Computed values

DFT (r2SCAN) gives a Hf4GaSn2N2(0001) slab (No. 187) an E_surf of 0.33 J/m^2. r²SCAN+rVV10 predicts that LiZn8InSe7S3 (P2/m) has a mass density of 4.84 g/cm3, a decomposition energy ΔEd (compound minus competing phases) of 41 meV/atom and an E_coh of 3.16 eV per atom. DFT (r2SCAN) gives Ti3C2Sb (P-3m1) a shear modulus of elasticity of 63 GPa and an E-modulus of 167 GPa. r²SCAN+rVV10 gives an ordered CsSn0.5Ge0.5Br3(11-20) slab (No. 146) an E_surf of 0.21 J/m^2. DFT (r2SCAN) predicts that Li47TcO23N (Pm) has a formation energy per atom of -1.74 eV per atom. DFT (r2SCAN) gives ZrAs (No. 63) (remark: the magnetic order is undecided) a net magnetic moment μ of 0.09 μB/atom. band alignment (HSE06, as a correction to r²SCAN+rVV10) gives a La2BiTaO7(110) slab (No. 63) (against: InP) (remark: about 0.9 eV more on a face of like energy; a learned potential puts a cut that couldn't be used 0.23 J/m² lower; the crystal distorts in a learned potential) a HSE06 valence band offset (hole barrier) from InP at the most stable surface of -1.37 eV and a HSE06 limiting barrier height for carriers from InP of -1.37 eV. hybrid DFT (HSE06) predicts that Tl2WO6 (No. 60) has a net magnetic moment μ of 0.00 μB/atom. r²SCAN+rVV10 predicts that ZnReO3F3 (Pmn21) has a net magnetic moment μ of 0.00 μB/atom. r²SCAN+rVV10 predicts that K2ScSb3Se4 (No. 166) has a mass density of 4.80 g/cm3 and an E_coh of 3.52 eV per atom. hybrid DFT (HSE06) predicts that BaHgSe2 (No. 62) has a computed bandgap energy of 2.60 eV. Experimentally, BaHgSe2 (Pmc21) has a band gap of 1.56 eV (optical diffuse reflectance spectroscopy). r²SCAN+rVV10 gives Ga4Al5Sb9 (No. 119) a hydrogenic donor ionization energy ED of 11.5 meV, an effective donor Bohr radius aD of 47.2 Å and a static dielectric constant for point-charge screening of 13.3. DFT (r2SCAN) gives the (114) surface of Ni7Si (P4/mmm) an E_surf of 2.07 J/m^2. DFT (r2SCAN) predicts that Hf5B6 (No. 65) has a shear modulus of elasticity of 193 GPa and an E-modulus of 445 GPa. DFT (r2SCAN) predicts that Ba2CdO3 (Cmc21) has a mass density of 6.01 g/cm3, a decomposition energy ΔEd (compound minus competing phases) of 70 meV/atom and an E_coh of 4.48 eV per atom. r²SCAN+rVV10 predicts that the (10-13) surface of Au3Sn (P63/mmc) has an electron work function of 4.74 eV.